Calculated properties

Within PBE, TaW₂N₃ (P6̄m2, No. 187) (biaxially strained by -2% in the (0001) plane) is found to have an a of 2.841 Å, a unit-cell parameter c of 8.780 Å, a crystal density of 15.98 g/cm³, an average nearest-neighbor distance of 2.193 Å, a shortest center-to-vertex distance in the Ta coordination polyhedron of 2.214 Å and a longest Ta–neighbour distance in the first coordination sphere of 2.214 Å.
cubic Laves phase CaNi₂ (at 1.5 GPa) was studied in PBE, where its a equals 7.164 Å, its crystal density equals 5.689 g/cm³, its average nearest-neighbor distance equals 2.679 Å and its mean distance between the nickel site and the 6 closest atoms equals 2.533 Å. As measured, CaNi2 (MgCu2 type, Fd-3m) at ambient pressure has a = 7.239 Å (X-ray diffraction).
Within PBEsol, LuScSi₂O₇ (C2, No. 5) (biaxially strained by +1.5% in the (001) plane) is found to have an a of 6.694 Å, a unit-cell parameter b of 8.746 Å, a unit-cell parameter c of 4.636 Å, a crystal density of 4.865 g/cm³, an average nearest-neighbor distance of 1.731 Å and a shortest center-to-vertex distance in the Si coordination polyhedron of 1.637 Å.
Sn₃SeO₆ (P1̄, No. 2) (biaxially strained by +1.6% in the (001) plane) was studied in rev-vdW-DF2, where its a equals 5.706 Å, its unit-cell parameter b equals 7.351 Å, its unit-cell parameter c equals 8.079 Å, its crystal density equals 5.299 g/cm³, its average nearest-neighbor distance equals 1.939 Å and its shortest center-to-vertex distance in the Sn coordination polyhedron equals 2.164 Å.
CoNiCuAl₃ (Pm, No. 6) (biaxially strained by -2.25% in the (010) plane) was studied in PBEsol, where its a equals 6.340 Å, its unit-cell parameter b equals 2.957 Å, its unit-cell parameter c equals 7.983 Å, its crystal density equals 6.160 g/cm³, its average nearest-neighbor distance equals 2.460 Å and its shortest center-to-vertex distance in the Al coordination polyhedron equals 2.439 Å.
Within PBE, Nd2Mn5B4 (Pbam) is found to have an a of 8.865 Å, a unit-cell parameter b of 9.799 Å and a unit-cell parameter c of 3.032 Å.
Within rVV10, ZrMo₃Te₈ (Pm, No. 6) is found to have an a of 6.648 Å, a unit-cell parameter b of 3.583 Å, a unit-cell parameter c of 13.75 Å, a crystal density of 7.111 g/cm³, an average nearest-neighbor distance of 2.804 Å and a β (conventional cell) of 93.60 °.
PtNiGe (Pm, No. 6) was studied in PBE, where its a equals 6.497 Å, its unit-cell parameter b equals 3.634 Å, its unit-cell parameter c equals 7.342 Å, its crystal density equals 12.51 g/cm³, its average nearest-neighbor distance equals 2.398 Å and its β (conventional cell) equals 91.02 °.
Within PBEsol, TiW₂CN₂ (P6̄m2, No. 187) is found to have an a of 2.869 Å, a unit-cell parameter c of 8.377 Å, a crystal density of 12.67 g/cm³ and an average nearest-neighbor distance of 2.156 Å.
Within PBE, GeSiO4 (Cmmm) (+0.5% biaxial strain in the (100) plane) is found to have an a of 6.116 Å, a unit-cell parameter b of 6.233 Å, a unit-cell parameter c of 2.815 Å, a crystal density of 5.099 g/cm³, an average nearest-neighbor distance of 1.827 Å and a shortest center-to-vertex distance in the O coordination polyhedron of 1.817 Å.
Ti₂CN (P3̄m1, No. 164) was studied in PBE, where its a equals 2.990 Å, its unit-cell parameter c equals 5.140 Å, its crystal density equals 5.080 g/cm³, its average nearest-neighbor distance equals 2.147 Å, its shortest center-to-vertex distance in the N coordination polyhedron equals 2.163 Å and its longest N–neighbour distance in the first coordination sphere equals 2.163 Å.
Within PBE+D3(BJ), MgH4ZnO4 (P2/m) (+1.2% biaxial strain in the (100) plane) is found to have an a of 4.543 Å, a unit-cell parameter b of 3.221 Å, a unit-cell parameter c of 5.574 Å, a crystal density of 3.210 g/cm³, an average nearest-neighbor distance of 1.203 Å and a shortest center-to-vertex distance in the H coordination polyhedron of 0.973 Å.
Within PBE, ZrSi₃O₈ (R3m, No. 160) (at 1 GPa) is found to have an a of 5.450 Å, a unit-cell parameter c of 28.05 Å, a crystal density of 2.095 g/cm³, an average nearest-neighbor distance of 1.644 Å, a shortest center-to-vertex distance in the Si coordination polyhedron of 1.604 Å and a longest Si–neighbour distance in the first coordination sphere of 1.650 Å.
Ga3NPAs (P3m1) was studied in PBEsol, where its a equals 3.685 Å, its unit-cell parameter c equals 9.128 Å, its crystal density equals 5.090 g/cm³, its average nearest-neighbor distance equals 2.179 Å, its shortest center-to-vertex distance in the Ga coordination polyhedron equals 1.952 Å and its longest Ga–neighbour distance in the first coordination sphere equals 2.452 Å.
BaCuP (P6₃/mmc, No. 194) (at 1 GPa) was studied in r²SCAN, where its a equals 4.171 Å, its unit-cell parameter c equals 9.148 Å, its crystal density equals 5.586 g/cm³, its average nearest-neighbor distance equals 2.713 Å and its mean distance between the phosphorus site and the 3 closest atoms equals 2.408 Å. Measurements on BaCuP (P63/mmc) at ambient pressure find a = 4.239 Å (X-ray diffraction).
Within PBE+U, PdZnCr₄O₈ (F4̄3m, No. 216) is found to have an a of 8.586 Å.
Cd₄SSeTe₂ (Pm, No. 6) (at 1 GPa) was studied in PBE, where its a equals 7.289 Å, its unit-cell parameter b equals 4.448 Å, its unit-cell parameter c equals 7.703 Å, its crystal density equals 5.425 g/cm³, its average nearest-neighbor distance equals 2.657 Å and its shortest center-to-vertex distance in the Cd coordination polyhedron equals 2.553 Å.
Within PBEsol, trechmannite (AgAsS₂) is found to have an a of 13.74 Å, a unit-cell parameter c of 9.018 Å, a crystal density of 5.004 g/cm³, an average nearest-neighbor distance of 2.339 Å, a shortest center-to-vertex distance in the Ag coordination polyhedron of 2.546 Å and a longest Ag–neighbour distance in the first coordination sphere of 2.690 Å. As measured, it has a = 13.967, c = 9.135 Å (trechmannite, synthetic, hexagonal axes) and a density of 4.77 g/cm³ (trechmannite, synthetic, X-ray density).
rhombohedral AgBiSe₂ (R3̄m, No. 166) was studied in PBE, where its a equals 4.198 Å, its unit-cell parameter c equals 19.86 Å, its crystal density equals 7.802 g/cm³, its average nearest-neighbor distance equals 2.912 Å, its shortest center-to-vertex distance in the Ag coordination polyhedron equals 2.888 Å and its longest Ag–neighbour distance in the first coordination sphere equals 2.888 Å. When it is measured, a = 4.165, c = 19.793 Å (diffraction). When AgBiSe2 (P-3m1) is measured, the density is 7.95 g/cm³ (300 K, X-ray density).
Within PBE, CeOTe (P3m1, No. 156) (biaxially strained by -1.6% in the (112̄0) plane) is found to have an a of 3.822 Å, a unit-cell parameter c of 17.50 Å, a crystal density of 6.296 g/cm³, an average nearest-neighbor distance of 2.632 Å, a shortest center-to-vertex distance in the O coordination polyhedron of 2.256 Å and a longest O–neighbour distance in the first coordination sphere of 2.396 Å.
Within PBEsol, SiO₂ (P6₃22, No. 182) is found to have an a of 5.061 Å, a unit-cell parameter c of 8.595 Å, a crystal density of 2.093 g/cm³ and an average nearest-neighbor distance of 1.613 Å. In experiments on it, a = 5.05, c = 8.25 Å (tridymite, hexagonal P6322, high-temperature form, exists 350-465 C). In experiments on SiO2 (hexagonal), the density is 2650 kg/m³ (298 K).
Within PBE+D3(BJ), MgSn₃Cd₂O₆ (P4mm, No. 99) (at 4.5 GPa) is found to have an a of 3.945 Å, a unit-cell parameter c of 11.33 Å, a crystal density of 6.604 g/cm³, an average nearest-neighbor distance of 2.168 Å, a shortest center-to-vertex distance in the Sn coordination polyhedron of 2.237 Å and a longest Sn–neighbour distance in the first coordination sphere of 2.276 Å.
Mg6ZnO7 (R-3m) (-1.5% biaxial strain in the (10-10) plane) was studied in PBEsol, where its a equals 2.992 Å, its unit-cell parameter c equals 50.34 Å, its crystal density equals 4.175 g/cm³, its average nearest-neighbor distance equals 2.080 Å, its shortest center-to-vertex distance in the Mg coordination polyhedron equals 2.069 Å and its longest Mg–neighbour distance in the first coordination sphere equals 2.115 Å.
Within PBE, ZrHfCu₂ (Pmma, No. 51) (at 16 GPa) is found to have an a of 4.008 Å, a unit-cell parameter b of 3.069 Å, a unit-cell parameter c of 10.17 Å, a crystal density of 10.54 g/cm³, an average nearest-neighbor distance of 2.564 Å and a shortest center-to-vertex distance in the Hf coordination polyhedron of 2.665 Å.
TaWSSe₃ (P3m1, No. 156) (biaxially strained by +2.25% in the (0001) plane) was studied in PBE+D3(BJ), where its a equals 3.391 Å, its unit-cell parameter c equals 12.45 Å, its crystal density equals 8.488 g/cm³, its average nearest-neighbor distance equals 2.539 Å, its shortest center-to-vertex distance in the W coordination polyhedron equals 2.452 Å and its longest W–neighbour distance in the first coordination sphere equals 2.567 Å.
PbGeCSe (R3m, No. 160) was studied in rev-vdW-DF2, where its a equals 3.252 Å, its unit-cell parameter c equals 26.21 Å, its crystal density equals 7.696 g/cm³ and its average nearest-neighbor distance equals 2.218 Å.
1T-TiSe₂ (at 3 GPa) was studied in PBE+D3(BJ), where its a equals 3.430 Å, its unit-cell parameter c equals 5.701 Å, its crystal density equals 5.885 g/cm³, its average nearest-neighbor distance equals 2.521 Å, its shortest center-to-vertex distance in the Se coordination polyhedron equals 2.521 Å and its longest Se–neighbour distance in the first coordination sphere equals 2.521 Å. When TiSe2 (hexagonal, P-3m1) at ambient pressure is measured, the density is 5.26 g/cm³. When TiSe2 (trigonal C6, P-3m1) at ambient pressure is measured, a = 3.548, c = 5.988 Å (298 K).
Within PBE, Sc3Co5B2 (P4/mbm) is found to have an a of 8.961 Å and a unit-cell parameter c of 2.994 Å.
Na2ScBiSb (P4/nmm) (+1.6% biaxial strain in the (001) plane) was studied in PBEsol, where its a equals 4.299 Å, its unit-cell parameter c equals 16.78 Å, its crystal density equals 4.517 g/cm³, its average nearest-neighbor distance equals 3.077 Å, its shortest center-to-vertex distance in the Bi coordination polyhedron equals 3.050 Å and its longest Bi–neighbour distance in the first coordination sphere equals 3.486 Å.
PtPd₂NiSi₄ (Pm, No. 6) (uniaxial strain ∥ [010]: +3%) was studied in PBEsol, where its a equals 5.409 Å, its unit-cell parameter b equals 3.577 Å, its unit-cell parameter c equals 5.819 Å, its crystal density equals 8.539 g/cm³, its average nearest-neighbor distance equals 2.374 Å and its shortest center-to-vertex distance in the Pt coordination polyhedron equals 2.355 Å.
Within r2SCAN+rVV10, Ga2Al4N3Sb3 (P3m1) is found to have an a of 3.122 Å, a unit-cell parameter c of 24.91 Å, a crystal density of 5.171 g/cm³ and an average nearest-neighbor distance of 2.207 Å.
Within PBE+D3(BJ), HfSSe (P2/m) (+0.5% uniaxial strain along [001]) is found to have an a of 5.952 Å, a unit-cell parameter b of 3.654 Å, a unit-cell parameter c of 6.351 Å, a crystal density of 6.962 g/cm³, an average nearest-neighbor distance of 2.582 Å and a shortest center-to-vertex distance in the S coordination polyhedron of 2.543 Å.